Simulation summary

We ran PET-OMAD-S (machine-learned potential) on Br$_{4}$LiNaSr (Cm, #8) and found that its elastic-constant Debye temperature T$_{D}$ is 127.0 K.
We ran r²SCAN on Y2InP (C2/m) and found that its D(E) averaged from about 0.4 eV below to about 0.4 eV above E$_{F}$ is 0.447 states/eV per atom.
We ran HSEsol on LiPtScSn (F$\bar{4}$3m, #216) (under biaxial strain of +1% in the (001) plane) and found that its theoretical E$_{g}$ (direct) is 1.714 eV.
When GeO$_{4}$Zr (Cmmm, #65) (-0.75% strain applied along the [100] axis) is calculated with PBEsol on HSE06 bands + spin-orbit coupling, the orientation-averaged electron mobility at 300 K is 190.7 cm²/(V s), the μ$_{e}$ along the stress axis at 300 K is 191.2 cm²/(V s) and the average electron mobility perpendicular to the stress at 300 K is 190.4 cm²/(V s).
We ran AM05 on cubic BP (remark: without LO-TO splitting) and found that its highest optical phonon frequency at Γ is 829 1/cm. Experimentally, BP (F-43m) has a highest zone-centre phonon of 794 cm⁻¹ (zinc blende, 300 K, Raman scattering).
When F$_{6}$GeSr (R$\bar{3}$, #148) is calculated with HSEsol+SOC, the K$_{0}$ is 5 GPa.
When Mg$_{2}$OSc$_{2}$Si$_{2}$ (I4/mmm, #139) is calculated with HSE, the D(E) averaged from about 0.2 eV below to about 0.2 eV above E$_{F}$ is 0.052 states/eV per atom.
We ran r2SCAN+SOC on CuGaO$_{6}$W$_{2}$ (R3, #146) (under biaxial strain of -0.8% in the (0001) plane) and found that its mean atomic volume is 10 A^3/atom.
When MoPt$_{3}$ (Pmmn, #59) (under biaxial strain of -1.6% in the (100) plane) is calculated with r²SCAN (remark: without LO-TO splitting), the highest optical phonon frequency at Γ is 205 1/cm.
When MgCdZnTe3 (Imm2) is calculated with r²SCAN, the CBM effective mass is 0.14 m0.
We ran r²SCAN on In2GaP2As (I-4m2) (+3% biaxial strain in the (001) plane, other dimensions held) and found that its average nearest-neighbor distance is 2.544 Å, its smallest first-neighbour distance of phosphorus is 2.472 Å and its longest P bond length in the first coordination shell is 2.597 Å.
When Hf3Fe2Ni (P4/mmm) (+3% uniaxial strain along [100]) is calculated with r²SCAN, the c-axis length is 9.434 Å, the theoretical density is 12.51 g/cm³, the average nearest-neighbor distance is 2.723 Å, the smallest first-neighbour distance of iron is 2.719 Å, the longest Fe bond length in the first coordination shell is 2.724 Å and the average transverse strain is -0.828 %.
We ran LDA on CuPtAg4 (C2/m) (remark: without LO-TO splitting) and found that its highest optical phonon frequency at Γ is 226 1/cm.
When LaTiSi (P4/nmm) is calculated with HSE (remark: doubtful: it includes the strain energy of another functional's geometry), the E$_{form}$ is -0.6 eV per atom.
We ran OFR2 on As$_{2}$CaIrRu (I$\bar{4}$m2, #119) and found that its mean atomic volume is 18 A^3/atom.
When CuNiSn (I4/mmm, #139) is calculated with PET-OMAD-S (machine-learned potential), the Hill shear modulus is 47.10 GPa, the Hill Young's modulus E$_{H}$ is 126.0 GPa, the elastic stiffness c11 is 163.8 GPa, the elastic stiffness c12 is 110.9 GPa, the elastic stiffness c13 is 108.7 GPa and the elastic stiffness c33 is 181.4 GPa.
We ran GGA-PBEsol on ordered Mg$_{2}$Zn$_{0.5}$Hg$_{1.5}$La (Amm2, #38) (remark: doubtful: the cell and its end members may not have kept one structure) and found that its ΔH$_{mix}$ relative to Mg$_{2}$LaZn$_{2}$ (I4/mmm) and Mg$_{2}$LaHg$_{2}$ (I4/mmm) is -0.786 meV atom⁻¹.
We ran r²SCAN on orthorhombic LaScO3 (Pnma) (+1.2% uniaxial strain along [010]) and found that its energy difference ΔE with respect to the unstrained lattice is 1.207 meV atom⁻¹ and its σ$_{uniaxial}$ (tensile > 0) is 2.382 GPa.
When BaCu$_{2}$S$_{4}$Si (I$\bar{4}$2m, #121) is calculated with GGA-PBEsol, the lowest zone-center optical phonon frequency (negative if imaginary) is 57.37 1/cm.
When CGeSi$_{6}$ (R3m, #160) (at p = 15 GPa) is calculated with GGA-PBEsol, the D(E) averaged from about 0.2 eV below to about 0.2 eV above E$_{F}$ is 0.100 states/eV per atom.
We ran GGA-PBEsol on AgInPdPt (I4/mmm, #139) (remark: without LO-TO splitting) and found that its highest optical phonon frequency at Γ is 196 1/cm.
We ran LDA on NbTa2C2 (R-3m) and found that its mean atomic volume is 12 A^3/atom.
We ran HSE on CuMg$_{2}$Ti (I4/mmm, #139) and found that its E$_{form}$ is 0.1 eV per atom.
When Ca4PbO5 (I4/m) is calculated with GGA-PBEsol, the CBM effective mass is 0.88 m0.
We ran HSE on CsRbNa2Zr2O6 (Amm2) and found that its K$_{0}$ is 55 GPa.
We ran HSE on TiIrCoAl (F-43m) (on the lattice of HfIrCoAl) (remark: without LO-TO splitting) and found that its highest optical phonon frequency at Γ is 268 1/cm.
We ran HISS on CuHf$_{4}$N$_{2}$S (P$\bar{6}$m2, #187) and found that its theoretical band-gap energy is 0.0 eV.
When CGaNbZr (P$\bar{6}$m2, #187) is calculated with GGA-PBEsol, the mean atomic volume is 15 A^3/atom.
When Be2Ge2P3Sb (C2) is calculated with mBEEF, the E$_{form}$ is -0.2 eV per atom.
We ran LDA on SrNiSO6 (P312) and found that its E$_{form}$ is -1.8 eV per atom.
When ferroelectric LiNbO$_{3}$ (under biaxial strain of +1% in the (11$\bar{2}$0) plane) is calculated with HSE, the c-axis length is 13.98 Å, the theoretical density is 4.599 g/cm³, the average nearest-neighbor distance is 1.904 Å, the smallest first-neighbour distance of lithium is 2.063 Å, the longest Li bond length in the first coordination shell is 2.261 Å and the ε$_{zz}$ (z normal to the (11$\bar{2}$0) plane) is -0.592 %. Experimentally, unstrained LiNbO3 (R3c) has a = 5.151, c = 13.869 Å (293 K, diffraction) and a density of 4.63 g/cm³ (single crystal).
We ran HSE on AlPd$_{3}$Zn$_{2}$ (Cmmm, #65) (remark: without LO-TO splitting) and found that its highest optical phonon frequency at Γ is 292 1/cm.